First-principles data

TiNiGe₂ (titanium nickel germanide) (Pmn2₁, #31) was studied in PBEsol, where its bulk modulus equals 116 GPa.
Within PBE, the In_Sn defect in half-Heusler ZrPdSn (sublattice concentration 1/8) is found to have a ΔE_sub of 0.98 eV.
CoNiB₂ (cobalt nickel boride) (Pmc2₁, #26) was studied in LDA, where its average DOS within approximately ±0.2 eV of the Fermi level equals 0.599 states/eV per atom.
Within r²SCAN, a neutral Zr-on-Ti antisite (site 1 of 2) in Zr2Ti3N5 (C2/m) (30-atom cell, from the pure elements) is found to have an E_f of 0.13 eV.
ordered Ge₀.₅Si₀.₅O₂ (Cc, #9) was studied in SevenNet-l3i5 (machine-learned potential), where its volume per atom equals 19.2 Å³/atom.
The (110) surface plane of Hf₅CN₄ (I4/m, #87) (10.2 Å thick) was studied in PBE, where its average nearest-neighbor distance ⟨dNN⟩ equals 2.180 Å, its film thickness measured between the outermost atomic centers equals 9.150 Å and its min. internuclear distance equals 2.072 Å.
The neutral v_Cu defect in Cu₂ScGaO₄ (copper scandium gallium oxide) (P3̄m1, #164) (simulation box of 32 atoms) was studied in PBE, where its mean radial displacement of the defect's first coordination shell (positive outward) equals 0.088 Å and its largest displacement of a host atom equals 0.102 Å.
Within BLYP, the (112̄0) surface plane of Ru-Ir compound RuIr (P6̄m2, #187) (6.8 Å thick) (remark: doubtful: it includes the strain energy of another functional's geometry) is found to have a surface formation energy of 2.36 J/m2.
Within HSEsol, vacancy-ordered double perovskite rubidium hexachlorohafnate (Fm3̄m, #225) is found to have a theoretical band gap Eg of 5.46 eV.
Within PBE+D3(BJ), the Cd_Al defect (site 2 of 4) in ordered AlSe₀.₇₅S₀.₂₅ (P3m1, #156) (sublattice concentration 1/16) is found to have a length of lattice vector a of 3.724 Å, a c lattice constant of 15.89 Å, a mean distance between the dopant and its 4 nearest neighbours of 2.556 Å and a ΔV/V (per-atom volumes) of -0.056 %.
The (100) surface plane of CaPd₂As₂ (calcium palladium arsenide) (I4/mmm, #139) (8.6 Å thick) was studied in r²SCAN, where its workfunction equals 4.14 eV.
Within MACE-MPA-0+D3(BJ) (machine-learned potential), B1 zinc monoxide is found to have a formation energy of -1.48 eV/atom. In the lab, ZnO (wurtzite, P63mc) shows a formation enthalpy of -83.17 kcal/mol, or -1.803 eV/atom.
ordered Cd₀.₇₅Hg₀.₂₅S (Pm, #6) was studied in PBE, where its volume per atom equals 26.2 Å³/atom.
Within PBEsol, Ti₃Ta₃Al₂C₄ (titanium tantalum aluminum carbide) (P3m1, #156) is found to have a formation energy of -0.75 eV/atom.
Within PBEsol, the (112̄0) surface plane of Ag-Cu-Al compound Ag₂CuAl (P3m1, #156) (8.5 Å thick) is found to have a workfunction of 4.39 eV.
Within PBE, Au substituting for Cd in SrCd2PAs (P4mm) (1 in 12) (remark: doubtful: it includes the strain energy of another functional's geometry) is found to have a ΔE_sub of 0.82 eV.
A neutral Nb-on-Ta antisite in Ta2Nb3N5 (P-6m2) (40-atom cell) was studied in r2SCAN+SOC, where its average DOS within approximately ±0.4 eV of the Fermi level equals 0.074 states/eV per atom.
YTiGe (yttrium titanium germanide) (P4/nmm, #129) was studied in r²SCAN, where its length of lattice vector a equals 4.058 Å and its c lattice constant equals 7.652 Å. In experiments on YTiGe (P4/nmm), a = 4.049, c = 7.63 Å (diffraction).
A neutral La vacancy in hexagonal La2O2S (P-3m1) (30-atom cell) was studied in PBEsol, where its mean radial displacement of the defect's first coordination shell (positive outward) equals 0.352 Å and its largest displacement of a host atom equals 0.374 Å.
The (001) surface plane of rock-salt zirconium(III) nitride (Fm3̄m, #225) (4.6 Å thick) was studied in rev-vdW-DF2, where its workfunction equals 3.07 eV. In experiments on ZrN (Fm-3m), the work function is 3.9 eV.
the Ni-Al compound Ni₂Al₅ (C2/m, #12) was studied in revPBE, where its average DOS within approximately ±0.2 eV of the Fermi level equals 0.354 states/eV per atom.
The Al_Be defect in BeLa₃PS₄ (P4̄3m, #215) (sublattice concentration 1/4) was studied in PBEsol, where its length of lattice vector a equals 6.102 Å, its mean distance between the dopant and its 4 nearest neighbours equals 2.216 Å and its ΔV/V (per-atom volumes) equals 1.415 %.
Within r²SCAN, the (100) surface plane of FeNiB₂ (iron nickel boride) (Pmn2₁, #31) (4.6 Å thick) (remark: doubtful: it includes the strain energy of another functional's geometry) is found to have a surface formation energy of 3.19 J/m2.
Within PBE+D3(BJ), SnZnTe₂ (tin zinc telluride) (R3m, #160) (remark: without LO-TO splitting) is found to have a highest-frequency Γ mode without LO–TO splitting of 198 cm^-1.
Within PBE, a sheet of PdNb2S6 is found to have a formation energy of -0.85 eV/atom.
The Au_Ru defect in Ta-Ru compound TaRu₃ (Pm3̄m, #221) (sublattice concentration 1/24) was studied in PBE, where its length of lattice vector a equals 3.904 Å, its mean distance between the dopant and its 12 nearest neighbours equals 2.800 Å and its ΔV/V (per-atom volumes) equals 0.567 %.
Within HSE06@PBE, a sheet of In3GaTe4 (Pm) (3 layers) is found to have a theoretical band gap Eg of 1.19 eV.
ordered Hf₀.₁₂₅Zr₀.₁₂₅Ti₀.₇₅Si (Cmmm, #65) was studied in PBE, where its volume per atom equals 15.5 Å³/atom.
Within PW91, the (001) surface plane of magnesium monoxide (4.3 Å thick) is found to have an ionization potential of 5.32 eV. In the lab, MgO (Fm-3m) shows an ionisation energy of 9.1 eV (UPS).
The neutral Nb_Ni defect in NbNiSi (niobium nickel silicide) (F4̄3m, #216) (pure-element reservoirs, 24-atom supercell) was studied in PBEsol, where its E_f equals 2.52 eV.
A sheet of TaS2 (R-3m) (1 layer) was studied in WC, where its average DOS within approximately ±0.2 eV of the Fermi level equals 0.494 states/eV per atom.
The neutral v_Se defect (next to 3 In) in a sheet of ordered In₀.₅Ga₀.₅Se (+2% in-plane biaxial strain, 36-atom supercell) was studied in PBEsol, where its E_vac − E_CBM equals 4.60 eV.